Calculated properties

CaPb3Se4 [Pm-3m, No. 221]; r2SCAN+rVV10; volume: 28 Å³ per atom
CuB6S3 [C2/m, No. 12]; GGA-PBE; volume: 12 Å³ per atom
KNbSe2 [P-6m2, No. 187]; r2SCAN+rVV10; volume: 23 Å³ per atom [experiment: KNbSe2 (P63/mmc): volume = 22.34 Å³/atom (diffraction)]
SnBrF3 [P4/mbm, No. 127]; r2SCAN+rVV10; volume: 20 Å³ per atom
AlOCl [I4/m, No. 87]; r²SCAN; volume: 16 Å³ per atom [experiment: AlOCl (Pmmn): volume = 16.71 Å³/atom (diffraction)]
YScF6 [Fm-3m, No. 225]; PBE0; volume: 18 Å³ per atom
AcPaO4 [C2/m, No. 12]; r²SCAN; volume: 15 Å³ per atom
Mg2ZnP2 [Cm, No. 8]; HSEsol; volume: 18 Å³ per atom
Nb4FeGe [P4/mcc, No. 124]; r²SCAN; volume: 17 Å³ per atom
BaNiF4 [Cmc21, No. 36]; r2SCAN+U; volume: 15 Å³ per atom [experiment: volume = 14.59 Å³/atom (296 K, diffraction)]
cubic double perovskite Sr2CrOsO6; r2SCAN+rVV10; volume: 12 Å³ per atom
LuRuGe [Pnma, No. 62]; r²SCAN; volume: 18 Å³ per atom [experiment: volume = 17.81 Å³/atom (diffraction)]
Fe7BC2 [Cmc21]; GGA-PBE; volume: 9 Å³ per atom
C17F4 [P3m1, No. 156]; r2SCAN+rVV10; volume: 11 Å³ per atom
KHgBi [Pnma, No. 62]; r2SCAN+rVV10; volume: 32 Å³ per atom
Y3IrI3 [P21/m, No. 11]; r²SCAN; volume: 33 Å³ per atom
RbCrCl3 [C2/c]; r2SCAN+U; volume: 27 Å³ per atom
Li2CuO2 [C2/m]; r²SCAN; volume: 9 Å³ per atom [experiment: Li2CuO2 (Immm): volume = 9.62 Å³/atom (diffraction)]
Nb2BN [Cmcm]; r²SCAN; volume: 11 Å³ per atom
KCu3Te2 [R-3m, No. 166], no spin; HSE06+D3; volume: 22 Å³ per atom [experiment: KCu3Te2 (C2/m): volume = 23.66 Å³/atom (diffraction)]
BaMgI4 [I-42m, No. 121]; r2SCAN+rVV10; volume: 44 Å³ per atom
AcMoO3 [R-3c, No. 167]; r²SCAN; volume: 14 Å³ per atom
Fe2BeB2 [P4/mbm]; GGA-PBEsol; volume: 8 Å³ per atom
Y2Ni15Ag2 [R-3m]; r²SCAN; volume: 13 Å³ per atom
LiBaAlF6 [F-43m]; GGA-PBE; volume: 14 Å³ per atom [experiment: LiBaAlF6 (P21/c): volume = 12.84 Å³/atom (296 K, diffraction)]
BeSiAsP [I212121, No. 24]; r²SCAN; volume: 18 Å³ per atom
Ba3Yb2O5Cl2 [I4/mmm]; r2SCAN+rVV10; volume: 19 Å³ per atom
Na3VO4 [P-43n, No. 218]; GGA-PBE; volume: 14 Å³ per atom
NaLaFeN2 [I4mm, No. 107]; r²SCAN; volume: 17 Å³ per atom
KTiF5 [Imm2, No. 44]; r²SCAN; volume: 18 Å³ per atom
NaBiF6 [R-3]; GGA-PBE; volume: 19 Å³ per atom [experiment: volume = 16.36 Å³/atom (diffraction)]
RbGeSb [P63mc], no spin; r2SCAN+rVV10; volume: 33 Å³ per atom